Calculated properties

r²SCAN+rVV10 predicts that Ca3InSn3 (space group C2/m) has an atomic volume of 28.9 Å^3/atom.
r²SCAN gives Cu₁₂RuO₄(PO₄)₃ (space group Cm) an atomic volume of 11.4 Å^3/atom.
HSE06 predicts that Zn₄Fe₄Rh₃RuO₁₆ (space group C2/m) has an atomic volume of 10.8 Å^3/atom.
In the lab, La2NiO4 (Cmce) shows a volume of 13.47 Å³/atom (diffraction). r²SCAN predicts that La₂NiO₄ (space group Cmce) has an atomic volume of 13.5 Å^3/atom.
r²SCAN gives Fe₃Zn₂ (space group I4/mmm) an atomic volume of 12.6 Å^3/atom.
HSE06 gives YScN₂ (space group R3̄m) an atomic volume of 12.9 Å^3/atom.
In the lab, AlN (P63mc) shows a volume of 10.43 Å³/atom (diffraction). r²SCAN+rVV10 predicts that wurtzite AlN has an atomic volume of 10.4 Å^3/atom.
r²SCAN gives GdPdAl (space group P-62m) an atomic volume of 20.2 Å^3/atom.